Simulation summary

cubic Y<sub>3</sub>SiN<sub>4</sub>Br [P-43m] by HSE06@PBE → computed E<sub>g</sub>^dir 3.251 eV
tetragonal W<sub>3</sub>MoO<sub>12</sub> [P4], biaxially strained by -1% in the (001) plane by HSE06@PBE → computed E<sub>g</sub>^dir 2.455 eV
chalcopyrite CdGeAs2 [I-42d] by PBE0@PBE (remark: doubtful: the gap is so narrow that the bands may be crossed or inverted) → computed E<sub>g</sub>^dir 0.063 eV; vs expt.: band gap 0.57 eV
monoclinic MgCdZn<sub>2</sub>Si<sub>2</sub>O<sub>8</sub> [C2] by SCAN → computed E<sub>g</sub>^dir 3.199 eV
monoclinic Ga<sub>4</sub>PAs<sub>3</sub> [Pc] by r²SCAN+rVV10 → computed E<sub>g</sub>^dir 1.300 eV; vs expt.: Ga4PAs3 (alloy, F-43m): band gap 1.72 eV (film, photoluminescence)
cubic YGa<sub>3</sub>N<sub>4</sub> [Pm-3m] by HSE06 → computed E<sub>g</sub>^dir 0.292 eV
monoclinic SnSSe [P2<sub>1</sub>/m] by HSEsol → computed E<sub>g</sub>^dir 1.497 eV
trigonal InGa<sub>2</sub>ScN<sub>4</sub> [P3m1] by HSEsol → computed E<sub>g</sub>^dir 2.213 eV
orthorhombic InGaN<sub>2</sub> [Pmc2<sub>1</sub>], [001] axis strained uniaxially by -1.5% by GGA-PBE → computed E<sub>g</sub>^dir 0.472 eV; vs expt.: In0.5Ga0.5N (alloy, wurtzite, P63mc): band gap 1.75 eV (film, 295 K, optical absorption)
orthorhombic V<sub>2</sub>O<sub>5</sub> [Pmmn], at 5 GPa by PBE+U → computed E<sub>g</sub>^dir 2.233 eV; vs expt.: V2O5 (Pmmn) at ambient pressure: smallest direct gap 2.3 eV (powder, diffuse reflectance)
BaSb2O6 [P-31m], +1.6% biaxial strain in the (0001) plane by PBE0@PBE → computed E<sub>g</sub>^dir 5.130 eV
Ge<sub>4</sub>Te<sub>3</sub>S, freestanding sheet, biaxial in-plane strain ε = +2.4% by PBE0@PBE → computed E<sub>g</sub>^dir 2.196 eV
tetragonal HfO<sub>2</sub> [P4<sub>2</sub>/nmc], biaxially strained by -1% in the (001) plane by HSE06@PBE → computed E<sub>g</sub>^dir 6.591 eV; vs expt.: unstrained HfO2 (phase not stated): smallest direct gap 5.9 eV
InBN2 [Pmmn] by r²SCAN → computed E<sub>g</sub>^dir 0.873 eV
monoclinic Li<sub>5</sub>SbO<sub>5</sub> [C2/m], [001] axis strained uniaxially by +3% by GW (G₀W₀@PBE) → computed E<sub>g</sub>^dir 5.568 eV
hexagonal RbBiTe<sub>2</sub> [P6<sub>3</sub>/mmc] by GGA-PBE → computed E<sub>g</sub>^dir 1.349 eV
PbO, freestanding sheet, +2.4% in-plane uniaxial strain perpendicular to the shortest lattice vector by GGA-PBE → computed E<sub>g</sub>^dir 2.812 eV
WSe2, sheet by LAK → computed E<sub>g</sub>^dir 1.886 eV
trigonal C<sub>5</sub>Si [P3m1] by GGA-PBEsol → computed E<sub>g</sub>^dir 3.017 eV
Sr2InTaO6 [Fm-3m] by HSE06@PBE → computed E<sub>g</sub>^dir 5.953 eV; vs expt.: Sr2InTaO6 (P21/c): band gap 3.84 eV (powder, diffuse reflectance)
hexagonal Cs<sub>4</sub>PCl [P-6m2] by HSE06 → computed E<sub>g</sub>^dir 1.095 eV
BAlN2 [P-4m2] by HSE03 → computed E<sub>g</sub>^dir 4.145 eV
InAlPSb [Pmm2], on the lattice of InGaPSb by PBE+D3(BJ) → computed E<sub>g</sub>^dir 0.166 eV
ferroelectric NaNO<sub>2</sub>, +1.6% [001] uniaxial strain, lateral dimensions fixed by HSE06@PBE → computed E<sub>g</sub>^dir 4.562 eV; vs expt.: unstrained NaNO2 (Imm2): optical gap 3.14 eV (293.15 K, optical absorption edge)